Simulation summary

| crystal | symmetry | case | measured | theory | volume per atom [Å³/atom] |
|---|---|---|---|---|---|
| C40 VSi2 | P6222 | - | volume = 12.82 Å³/atom (diffraction) | HISS | 12.1 |
| Li2YRhO4 | P2/m | - | - | optB88-vdW | 10.8 |
| Y3Co2Ga | P4/mmm | -0.75% biaxial strain in the (001) plane | - | r2SCAN | 20.6 |
| SrTa2O6 | C2/m | - | SrTa2O6 (Pnma): volume = 13.12 Å³/atom (diffraction) | r²SCAN+D3(BJ)+SOC | 14.5 |